DFT results

cubic ThPt₂ [#227] by r2SCAN => N(E) within ~0.4 eV of EF 0.689 states/eV per atom
MnBi [P63/mmc] by LDA => N(E) within ~0.4 eV of EF 0.710 states/eV per atom, degree of spin polarisation around EF -22.00 %, largest local spin magnetic moment μ_spin 3.318 μ_B [measured: ordered moment 3.5 μB (single crystal, for Mn, 300 K, single-crystal neutron diffraction)]
monoclinic Hf₅ZrN₆ [#12], O(N) center (site 2 of 2), 5.56% O-doped by PBE => N(E) within ~0.4 eV of EF 0.303 states/eV per atom
NbMoCN [P3m1], Sb substituting for Mo, 11.1% Sb by PBE => N(E) within ~0.4 eV of EF 0.407 states/eV per atom
orthorhombic WRu₃O₈ [#47], Vac(O)× center (site 2 of 4), calculated in a cell of 24 atoms by optB86b-vdW (remark: doubtful: the cells may differ in a second way, such as a distortion that only some of them made, so their differences needn't come from the stated change) => N(E) within ~0.4 eV of EF 0.744 states/eV per atom
Re [P63/mmc], neutral Re interstitial, 36-atom cell by PBE => N(E) within ~0.4 eV of EF 0.741 states/eV per atom
trigonal PtNi₂Cu₂Al₅ [#156], Al(Cu)× center (next to 7 Al, 3 Cu and 1 Pt), calculated in a cell of 30 atoms by LDA => N(E) within ~0.4 eV of EF 0.279 states/eV per atom
Ta3Nb4VC6N2 [Cm] by r2SCAN+SOC => N(E) within ~0.4 eV of EF 0.615 states/eV per atom
tetragonal Hf₂Pd [#139], Zr(Hf) center, 10% Zr-doped by r2SCAN (remark: doubtful) => N(E) within ~0.4 eV of EF 0.626 states/eV per atom
V6Ni16Si7 [Fm-3m], neutral Ni-on-Si antisite (site 2 of 2), 29-atom cell by PBE => N(E) within ~0.4 eV of EF 0.988 states/eV per atom, degree of spin polarisation around EF 23.00 %, total magnetization of the cell 6.131 μ_B, largest local spin magnetic moment μ_spin 0.777 μ_B
tetragonal LaPd₂Sb₂ [#129], Oᵢ× center, calculated in a cell of 30 atoms by r2SCAN => N(E) within ~0.4 eV of EF 0.402 states/eV per atom
orthorhombic lanthanum chromium triantimonide (LaCrSb₃) [#57] by r2SCAN => N(E) within ~0.4 eV of EF 0.444 states/eV per atom, degree of spin polarisation around EF 15.60 %, largest local spin magnetic moment μ_spin 3.082 μ_B [measured: ordered moment 1.91 μB (single crystal, for Cr, 10 K, neutron diffraction)]
CoPtPdNi [Pmmm] by PBEsol => N(E) within ~0.4 eV of EF 1.412 states/eV per atom, degree of spin polarisation around EF -63.11 %, largest local spin magnetic moment μ_spin 2.015 μ_B
dyscrasite (Ag₃Sb) [#25], Mg(Ag) center (site 3 of 3), 4.17% Mg-doped by r2SCAN (remark: doubtful: the cells may differ in a second way, such as a distortion that only some of them made, so their differences needn't come from the stated change) => N(E) within ~0.4 eV of EF 0.294 states/eV per atom
hexagonal KCo₂In₉ [#191], Vac(Co)× center, calculated in a cell of 24 atoms by PBE => N(E) within ~0.4 eV of EF 0.431 states/eV per atom
D023 hafnium trialuminide, Nb(Hf) center, 25% Nb-doped by MS2 => N(E) within ~0.4 eV of EF 0.313 states/eV per atom